Calculated properties

formula; space group; system; theory; remark; result; measured
RhCu7; No. 225; neutral point defect Rh_Cu (next to 12 Cu), supercell size: 32 atoms; LDA; -; average DOS within approximately ±0.4 eV of the Fermi level 0.620 states/eV per atom; -
LaMn2BSi2; No. 123; point defect Al_Si, 1/8 substitution; r2SCAN; -; "a 3.997 Å; c lattice constant 5.562 Å; mean distance between the dopant and its 6 nearest neighbours 2.579 Å; relative change in volume per atom 1.280 %"; -
Mg2HgTe3; No. 9; -; r2SCAN; -; "a 7.955 Å; unit-cell parameter b 13.77 Å; c lattice constant 7.974 Å; conventional unit-cell parameter β 109.6 deg"; -
Na2Pb2S3; No. 12; -; HSE06; -; "a 14.06 Å; unit-cell parameter b 4.304 Å; c lattice constant 7.130 Å; mass per unit volume 4.566 g/cm³; mean nearest-neighbor separation 2.683 Å; conventional unit-cell parameter β 110.2 deg"; -
Ti5MnRh4; P4/mmm; (101) surface, 5.8 Å film; PBEsol; -; electron work function 3.91 eV; -
MgPbSSe; P-6m2; neutral Se-on-Pb antisite, 32-atom cell, from the pure elements; r2SCAN+rVV10; -; E_form 2.26 eV; -
Ni5Si (010); No. 65; t_film = 5.1 Å; LDA+SOC; -; net magnetization 0.18 μB/atom; -
CaAl4; No. 139; point defect La_Ca, 1/9 substitution; HSE06; -; substitution energy -0.97 eV; -
LiTaO2; P63/mmc; -; PBEsol; doubtful; m_e* 1.41 m_0; -
Rb2MgHF3 (100); No. 71; t_film = 6.1 Å; HSE06; -; calculated direct band gap 4.579 eV; -
MnPd4; I4/m; (001) surface, 7.8 Å film; r2SCAN; not the ground state; "average DOS within approximately ±0.2 eV of the Fermi level 0.788 states/eV per atom; degree of spin polarisation around E_F -13.91 %; highest spin moment of any atom 4.444 μB"; -
Nb2Pd9Sb; P4/mmm; neutral Pd vacancy (site 2 of 4), 24-atom cell; r2SCAN+rVV10+SOC; -; average DOS within approximately ±0.4 eV of the Fermi level 0.665 states/eV per atom; -
M'-yttrium orthotantalate; -; -; GW (G0W0@HSE06); -; "calculated width of the largest electronic gap close to E_F 6.305 eV; calculated electronic gap between occupied and empty levels 6.305 eV"; band gap = 5.1 eV (powder, absorption edge and luminescence excitation)
HfAs; R3m; -; r2SCAN+SOC; -; average DOS within approximately ±0.4 eV of the Fermi level 0.256 states/eV per atom; -
W7MoN8; No. 3; neutral point defect Mo_W (site 3 of 4), supercell size: 32 atoms; HSE06; -; average DOS within approximately ±0.4 eV of the Fermi level 0.422 states/eV per atom; -
ullmannite-type IrBiSe (001); -; t_film = 12.6 Å; LDA; -; electron affinity 4.72 eV; -
BaGe3Se4; No. 6; -; GW (G0W0@r2SCAN); -; calculated band gap 0.89 eV; -
2H-tungsten disulphide; No. 194; point defect Mn_W, 1/8 substitution; PET-OMat-S+D3(BJ) (machine-learned potential); -; substitution energy 1.24 eV; -
Zr2ZnIn; P4/mmm; -; PET-MAD-S 1.6 (machine-learned potential); -; bulk modulus 91 GPa; -
YCu4As2; P42/mnm; -; PET-OMAD-S (machine-learned potential); without LO-TO splitting; maximum zone-center phonon frequency (no LO-TO splitting) 236 cm^-1; -
MgAuZn2 (100); No. 119; t_film = 6.1 Å; HSEsol+SOC; doubtful: it includes the strain energy of another functional's geometry; surface energy per unit area 1.11 J m-2; -
Nb2V2C3 (001); No. 12; t_film = 14.9 Å; HSE06; -; average DOS within approximately ±0.2 eV of the Fermi level 0.354 states/eV per atom; -
Ag3CdHg2P3S12; No. 5; -; r2SCAN; -; m_e* 0.29 m_0; -
Ru3Pt2CuAl2; No. 123; -; r2SCAN; -; average DOS within approximately ±0.4 eV of the Fermi level 0.848 states/eV per atom; -
PtPdNi2Si2; No. 99; point defect Co_Ni, 1/8 substitution; r2SCAN; -; substitution energy 0.34 eV; -
beta-cristobalite-type GeO2; I-42d; (110) surface, 9.0 Å film; SCAN; -; electron affinity 5.67 eV; -
TiTaCo2Al4; No. 25; point defect Nb_Ta, 1/4 substitution; AM05; -; average DOS within approximately ±0.4 eV of the Fermi level 0.549 states/eV per atom; -
copper zinc tin sulfide (Cu2ZnSnS4); No. 121; point defect Mn_Sn, 1/4 substitution; B3LYP; -; "calculated width of the largest electronic gap close to E_F 0.724 eV; calculated electronic gap between occupied and empty levels 0.000 eV; net μ_spin per cell 3 μB; highest spin moment of any atom 3.972 μB"; -
tetragonal spinel GeCu2O4; -; -; BEEF-vdW; not the ground state; highest spin moment of any atom 0.606 μB; ordered moment = 0.89 μB (for Cu, roughly, at 2 K, by neutron diffraction, on a powder)
MgAuSb; I-4m2; neutral Mg vacancy, under -2% of biaxial strain in the (001) plane, 24-atom cell, from the pure elements; OFR2; -; E_form 0.72 eV; -
BaCa; No. 129; -; MS0; -; calculated band gap 0.00 eV; -
Cd2SnO4; Pbam; Li substituting for Cd, 1 in 8; LDA; doubtful: it includes the strain energy of another functional's geometry; substitution energy 0.20 eV; -